- Mg3SSe2 (space group I-4m2), Sb substituting for Se, 10% Sb: r2SCAN theoretical largest Eg near the Fermi energy 1.657 eV, theoretical occupied-unoccupied gap 0.715 eV
- ZnCuAsBr (space group R3m): LDA (remark: doubtful: it includes the strain energy of another functional's geometry) E_f -0.21 eV atom⁻¹
- ordered Hf0.5Zr0.5Se2 (space group P21/m): PBEsol theoretical E_gap 0.64 eV
- ordered Ga0.5Al0.5Sb (space group R3m), neutral Ga-on-Al antisite (GaAl), 28-atom cell, from the pure elements: MACE-MPA-0 (machine-learned potential) E_f 0.02 eV
- scandium indium gallium nitride Sc3In2GaN6 (space group C2/m): PBE (remark: doubtful: it includes the strain energy of another functional's geometry) E_f -0.79 eV atom⁻¹
- HfZrO4 (space group P21/m), (010) surface, 5.4 Å film: HSE06 (remark: doubtful: the cell's symmetry or starting geometry may have kept it from a lower structure) theoretical E_gap 4.36 eV
- Ni-Fe compound NiFe (space group C2/m), (001) slab, 17.0 Å film: vdW-DF-C09 work function φ 3.92 eV
- BP (boron phosphide) (space group P-6m2), two-dimensional (2D) nanosheet, 4 layers: LDA theoretical direct band gap 0.579 eV [measured: BP (F-43m): smallest direct gap 4.25 eV (film, photo- and electroreflectance)]
- gallium aluminum nitride GaAl5N6 (space group P31m), (10-10) slab, 4.7 Å film: WC ionization energy 5.43 eV
- gallium aluminum phosphide Ga2AlP3 (space group P3m1): WC theoretical E_gap 1.41 eV
- rutile TiO2 (space group P42/mnm): PBE a 4.645 Å, c lattice constant 2.965 Å [measured: a = 4.594, c = 2.962 Å (rutile)]
- In2GaPAs2(100) surface (space group I-4m2), 8.4 Å film: PBE ionization energy 4.95 eV
- Ti2ZrN2O(110) surface (space group I4mm), 4.4 Å film: PBE (remark: doubtful: it includes the strain energy of another functional's geometry) surface energy per unit area 1.02 J m-2
- ordered HfSe0.5S1.5 (space group P-3m1): r2SCAN+D3(BJ) density 6.363 g/cc, average nearest-neighbor distance ⟨dNN⟩ 2.562 Å, a 7.316 Å, c lattice constant 5.991 Å, Hf–neighbour distance averaged over the 6 closest atoms 2.572 Å
- monoclinic tricobalt tetraselenide(001) surface, 10.6 Å film: SevenNet-0 (machine-learned potential) surface energy per unit area 0.80 J m-2
- NbCoTe2 (space group P21/c), sheet, 2 layers: PBE average DOS within approximately ±0.2 eV of the Fermi level 0.794 states/eV per atom